## In$_{2}$Te$_{2}$ICl in Pm
r2SCAN+rVV10 results
net moment: 0.0 μB per atom

## Ba3In2As4 in C2/c
r2SCAN+rVV10 results
mean electron mass: 0.31 electron masses

## YZn$_{2}$ in Imma
r²SCAN results
net moment: 0.0 μB per atom

## YTe$_{2}$Se in Cmcm
r2SCAN+rVV10 results
net moment: 0.0 μB per atom

## LiTiNSe in Pmmn
r2SCAN+rVV10 results
net moment: 0.0 μB per atom

## KPt$_{2}$Sn$_{2}$ in P4/nmm
r2SCAN+rVV10 results
energy of formation: -0.5 eV per atom

## silver bismuth sulfide in Fd$\bar{3}$m
r2SCAN+rVV10 results
density: 7.20 g/cm³
energy above competing phases: 0 meV/atom
cohesive energy: 3.29 eV/atom
experiment: AgBiS2 (matildite, P-3m1): density = 6.99 g/cm³ (calculated from cell, X-ray)

## TlCuHfSe$_{3}$ in Cmcm
r²SCAN results
remark: without LO-TO splitting
top optical phonon: 213 cm⁻¹

## MgZr$_{4}$C$_{3}$ in R$\bar{3}$m
r²SCAN results
net moment: 0.0 μB per atom

## LiGaTeCl$_{2}$ in Pmn2$_{1}$
r2SCAN+rVV10 results
net moment: 0.0 μB per atom

## delafossite CuRhO$_{2}$
HSE results
theoretical band gap: 2.2 eV
experiment: optical gap = 1.9 eV (roughly, at an unstated temperature, by diffuse reflectance, on a powder)

## yttrium iridium iodide (Y₃IrI₃) in No. 11
r2SCAN+rVV10 results
highest plasma frequency: 2.19 eV
ratio of the highest to the middle plasma frequency: 1.6

## Rb$_{2}$CuSb in Cmcm
HSE results
energy of formation: -0.4 eV per atom

## BaZr2SnO6 in R3m
DD-RSH-CAM with spin-orbit coupling results
theoretical band gap: 4.6 eV

## Nb5GaSn2 in I4/mcm
r²SCAN results
net moment: 0.0 μB per atom

## TlNdS$_{2}$ in Fd$\bar{3}$m
the free ion's multiplets results
free f ion's effective moment at 300 K: 3.7 μB